DFT results

When LiOH (space group P4/nmm) (-1% biaxial strain in the (001) plane) is calculated with HSE06@PBE, the theoretical minimum vertical band gap is 6.284 eV. When an ultrathin sheet of ordered GaTe0.5Se0.5 (uniaxial strain of +2% in the sheet plane, transverse to the shortest primitive vector, no Poisson relaxation) is calculated with HSE06@PBE, the theoretical minimum vertical band gap is 1.849 eV. We ran SCAN on tetragonal MgSn3O4 (space group P4mm, tetragonal) (P = 1 GPa) and found that its theoretical minimum vertical band gap is 2.097 eV. We ran HSE06@PBE on rhombohedral ordered GeSe0.5Te0.5 (space group R-3m, rhombohedral) and found that its theoretical minimum vertical band gap is 0.452 eV. When orthorhombic MgZn2O3 (space group Cmc2_1, orthorhombic) is calculated with HSE06@PBE, the theoretical minimum vertical band gap is 3.594 eV. When MgZn2O3 (alloy, P63mc) is measured, the band gap is 3.99 eV (film, optical transmission). We ran PBE on β-Zr2N2S (P = 3 GPa) and found that its theoretical minimum vertical band gap is 1.650 eV. We ran LDA on orthorhombic ordered Ga0.8Al0.2As (space group Imm2, orthorhombic) and found that its theoretical minimum vertical band gap is 0.660 eV. When Ga0.8Al0.2As (alloy, F-43m) is measured, the band gap is 1.7 eV (film, host layers of quantum well solar cell). When zinc-blende ZnS (space group F-43m, cubic) is calculated with GW (G0W0@LDA), the theoretical minimum vertical band gap is 3.438 eV. Experimentally, ZnS (F-43m) has a band gap of 3.54 eV (zincblende, 300 K, direct). We ran AM05 on tetragonal LaTeCl (space group P4/nmm, tetragonal) (-3.6% strain along the [110] axis, no transverse cell relaxation) and found that its theoretical minimum vertical band gap is 0.419 eV. We ran HSE06 on tetragonal ordered CdS0.4Se0.6 (space group I-4m2, tetragonal) and found that its theoretical minimum vertical band gap is 1.621 eV. We ran optB86b-vdW on orthorhombic ScSn2BiO6 (space group Imm2, orthorhombic) and found that its theoretical minimum vertical band gap is 0.881 eV. We ran GW (G0W0@PBE) on rock-salt CaO and found that its theoretical minimum vertical band gap is 6.354 eV. When it is measured, the smallest direct gap is 6.88 eV (NaCl structure, 2 K, at X). When rhombohedral LiBiO3 (space group R-3c, rhombohedral) (fixed LiNbO3 cell) is calculated with HSE06@PBE, the theoretical minimum vertical band gap is 2.333 eV. In experiments on unstrained LiBiO3 (Pccn), the optical gap is 1.63 eV (diffuse reflectance). We ran HSE03 on rutile TiO2 (space group P42/mnm) and found that its theoretical minimum vertical band gap is 3.104 eV. As measured, it has a smallest direct gap of 3.2 eV (rutile). When Ga4AlP2As3 (space group I-4m2) is calculated with HSEsol, the theoretical minimum vertical band gap is 2.009 eV. We ran PBEsol0 on Li2TaNbO6 (space group R3) and found that its theoretical minimum vertical band gap is 5.765 eV. When anatase-type ZrO2 ((001) in-plane biaxial strain of -1.5%) is calculated with HSE06@PBE, the theoretical minimum vertical band gap is 6.295 eV. Experiment gives unstrained ZrO2 (monoclinic, P21/c) a smallest direct gap of 5.3 eV (electron energy loss spectroscopy). We ran HSE06@PBE on trigonal ordered AlP0.5As0.5 (space group P3m1, trigonal) (-3% strain along the [0001] axis, no transverse cell relaxation) and found that its theoretical minimum vertical band gap is 2.548 eV. When rhombohedral MnZnO3 (space group R32, rhombohedral) ((0001) in-plane biaxial strain of +3%) is calculated with HSE06, the theoretical minimum vertical band gap is 2.979 eV and the maximum atom-resolved spin moment is 2.611 Bohr magnetons. We ran PBEsol on ScBN2 (space group P3m1) and found that its theoretical minimum vertical band gap is 1.927 eV. When trigonal ordered WSe1.5Te0.5 (space group P3m1, trigonal) is calculated with HSE06@PBE, the theoretical minimum vertical band gap is 1.635 eV. We ran HSE06 on C (space group Fd-3m) (-0.75% biaxial strain in the (111) plane) and found that its theoretical minimum vertical band gap is 6.836 eV. Experiment gives unstrained C (Fd-3m) a smallest direct gap of 7.3 eV (ultraviolet reflectance with Kramers-Kronig analysis). When GaAl5PSb4As (space group Pm) (-0.75% biaxial strain in the (100) plane) is calculated with PBE, the theoretical minimum vertical band gap is 0.460 eV. We ran PBE on tetragonal ordered LiCa0.5Sr0.5H3 (space group P4/mmm, tetragonal) and found that its theoretical minimum vertical band gap is 1.591 eV. We ran HSE06 on trigonal ordered In0.25Ga0.75Se (space group P3m1, trigonal) (fixed InGa3S4 cell) and found that its theoretical minimum vertical band gap is 2.193 eV. When tetragonal MgSn5O6 (space group P4mm, tetragonal) ((001) in-plane biaxial strain of +1.5%) is calculated with rSCAN, the theoretical minimum vertical band gap is 1.752 eV. When Pb3ZrTi2O9 (space group Pmm2) (+2% biaxial strain in the (001) plane) is calculated with r2SCAN, the theoretical minimum vertical band gap is 2.639 eV. When 3C-AlN is calculated with LDA, the theoretical minimum vertical band gap is 4.378 eV. As measured, AlN (F-43m) has a smallest direct gap of 5.93 eV (film, spectroscopic ellipsometry). We ran revPBE+D3(BJ) on CuAu-ordered GaAlN2 (space group P-4m2) (-1% uniaxial strain along [001]) and found that its theoretical minimum vertical band gap is 2.972 eV. When cubic SrTiO3 (space group Pm-3m, cubic) (uniaxially strained by +1.6% along [110]) is calculated with GW (G0W0@PBE), the theoretical minimum vertical band gap is 3.565 eV. Experimentally, unstrained SrTiO3 (perovskite, Pm-3m) has a smallest direct gap of 3.75 eV (ellipsometry). When orthorhombic ordered GaP0.4As0.4Sb0.2 (space group Imm2, orthorhombic) (fixed Al5P2As2Sb cell) is calculated with HSE06+D3(BJ), the theoretical minimum vertical band gap is 1.226 eV. When orthorhombic Hg2ZnTe3 (space group Imm2, orthorhombic) ((010) in-plane biaxial strain of -0.75%) is calculated with PBE (remark: doubtful: the gap is so narrow that the bands may be crossed or inverted), the theoretical minimum vertical band gap is 0.026 eV.